Computed values

formula	space group	system	experiment	theory	volume [A^3/atom]
CoIn2	Fddd	at 2.5 GPa	CoIn2 (Fddd) at ambient pressure: volume 18.46 Å³/atom (diffraction)	GGA-PBEsol	17
Co<sub>2</sub>Pt<sub>2</sub>Ni<sub>3</sub>Al<sub>7</sub>	P4/mmm	-2% biaxial strain in the (001) plane	-	SevenNet-0 (machine-learned potential)	13